Computed values

At the r2SCAN level, N3NiTh2 (Immm, No. 71) shows a crystallographic density Dx of 10.98 g/cc, a crystal binding energy relative to isolated atoms of 6.59 eV per atom and an electronic density of states at the Fermi level N(EF) of 0.23 per eV per atom.
According to r²SCAN+D4, SbBrF2 (P21/c) has a magnetic moment per atom of 0.0 μ_B/atom.
At the r2SCAN level, C3HS5Cl (P1, No. 1) shows a magnetic moment per atom of 0.0 μ_B/atom.
At the r²SCAN+rVV10 level, Ta5Te4W (C2/m, No. 12) (non-spin-polarized) shows a mean atomic volume of 22 A^3/atom.
At the rev-vdW-DF2 level, F2HO2P (Cmc21, No. 36) shows a formation enthalpy of -2.1 eV per atom.
When As2Cu2Sr (I4/mmm) is measured, the band gap is 0 eV (metallic, no gap). At the HSE06 level, As2Cu2Sr (I4/mmm, No. 139) shows a calculated bandgap of 0.0 eV.
According to r2SCAN, Al4Cu3Rh (Im-3m, No. 229) has a formation enthalpy of -0.5 eV per atom.
At the r2SCAN level, Al(OH)F2 (I41/amd) shows a magnetic moment per atom of 0.0 μ_B/atom.
At the HSE06 level, Cl2Hg3O2 (P21/c, No. 14) shows a calculated bandgap of 1.3 eV.
At the DFT (HSE06) level, MnO4V2 (I41/a, No. 88) (start: HSE06) shows a HSE06 starting-point band gap for G0W0 of 2.81 eV.
At the r2SCAN level, elpasolite Cs2EuF6K shows a magnetic moment per atom of 0.6 μ_B/atom.
When F4Pb (I4/mmm) is measured, the volume is 14.48 Å³/atom (diffraction). According to r2SCAN, F4Pb (I41/amd, No. 141) has a mean atomic volume of 13 A^3/atom.